Calculated properties

[r²SCAN+rVV10] Cs2OsO2F4 [I4/mmm, No. 139]: computed band gap = 1.60 eV
[DFT (r2SCAN)] K2SnAs2S6 [P-3]: conduction-band effective mass = 0.59 m0
[phonons alone in r²SCAN, at 300 K] CaAg5P [P4/nmm, No. 129]: r2SCAN electron mean free path at 300 K = 32.5 nm
[DFT (r2SCAN)] Hf2GeWN6 [R3, No. 146]: volume per atom = 12.3 A^3/atom
[r²SCAN+rVV10] Sr2(CN2)F2 [P-3m1, No. 164]: magnetization M = 0.00 μB/atom
[DFT (r2SCAN)] Lu3GaZr2F20 [P1, No. 1]: ΔHf = -3.99 eV atom⁻¹
[DFT (PBEsol)] TiP [P63/mmc, No. 194]: volume per atom = 15.3 A^3/atom
[anisotropic Eliashberg theory in r²SCAN] Li7In [Fm-3m, No. 225]: superconducting transition temperature from anisotropic Eliashberg theory with the r2SCAN functional = 1.4 K
[hybrid DFT (HSE06)] 1T-GeI2: computed direct band gap = 2.67 eV [experiment: band gap 2.59 eV (optical measurement)]
[r²SCAN, from the optical spectrum] Li2PdGe [F-43m, No. 216]: plasma frequency ωp of the free electrons = 7.45 eV
[at 0 K, the Pockels tensor] Li2MgZrS4 [C2/m]: largest clamped electro-optic coefficient = 0.00 pm/V, maximum clamped n³r/ε (ε along the applied field) = 0.00 pm/V, clamped Pockels figure of merit n³r maximised over direction = 0.0 pm/V
[DFT (r2SCAN)] Sc2Cr3O12 [R-3]: ε_inf = 3.45, min. optical phonon freq. = 16 cm-1, highest zone-centre phonon wavenumber with the longitudinal-optical (LO) correction = 1064 cm-1, largest principal refractive index = 1.88, maximum principal value of the scandium Born effective charge tensor = 5.74 e